Calculated properties

Experiment gives AsB (zinc blende, F-43m) at ambient pressure a smallest direct gap of 4.12 eV (300 K, spectroscopic ellipsometry). GW (G0W0@PBE) gives cubic AsB in F-43m (at 12 GPa) a computed min. direct gap of 4.218 eV.
As measured, CZr (Fm-3m) at ambient pressure has a zone-centre TO phonon of 13 THz (zone-centre optical mode, TO and LO not distinguished). DFT-PBEsol gives rock-salt CZr in Fm-3m (at 1.5 GPa) (remark: without LO-TO splitting) an ω_max(Γ) of 447 cm⁻¹.
DFT-PBEsol predicts that SrZn2Ge2 in I4/mmm has an electronic density of states near the Fermi level (within about 0.2 eV) of 0.230 states/eV per atom.
SevenNet-0 (machine-learned potential) predicts that Mo3ZrN4 in P-6m2 has a ΔHf of -0.61 eV per atom.
Experiment gives Li (Fm-3m) a volume of 21.35 Å³/atom (diffraction). PET-OMAD-S (machine-learned potential) predicts that Li in Fm-3m has a volume per atom of 20.2 Å³/atom.
In the lab, InN (P63mc) shows a volume of 15.39 Å³/atom (diffraction). DFT-r2SCAN predicts that rock-salt InN in Fm-3m has a volume per atom of 12.6 Å³/atom.
DFT-PBEsol gives B3N2P in I-4m2 (-1% biaxial strain in the (100) plane) a volume per atom of 7.5 Å³/atom.
PET-OMAD-S (machine-learned potential) predicts that NaPZn in P4/nmm has a GH of 27.06 GPa, a VRH Young's modulus of 67.86 GPa, a stiffness matrix element C11 of 105.5 GPa, a stiffness matrix element C12 of 21.93 GPa, a stiffness matrix element C13 of 23.27 GPa and a stiffness matrix element C33 of 71.87 GPa.
Measurements on OsTi (Pm-3m) find a volume of 14.47 Å³/atom (diffraction). rev-vdW-DF2 gives B2 OsTi in Pm-3m a volume per atom of 14.6 Å³/atom.
DFT-PBE predicts that rock-salt MgS in Fm-3m has a computed min. direct gap of 3.622 eV.
In the lab, CdSe (P63mc) shows a formation enthalpy of -136 kJ/mol (hexagonal). DFT-r2SCAN predicts that cadmoselite (CdSe) has a ΔHf of -0.75 eV per atom.
DFT-PBEsol gives MoW2 in P-3m1 an electronic density of states near the Fermi level (within about 0.2 eV) of 0.499 states/eV per atom, a mean carrier speed at the Fermi energy of 7.943 10⁵ m/s, a free-carrier plasma energy averaged over all directions of 7.987 eV, a bare in-plane plasma frequency ωp,ab of 7.926 eV, a c-axis Drude plasma frequency of 8.110 eV and a ρ × λ (directional average) of 7.272 10⁻¹⁶ Ω m².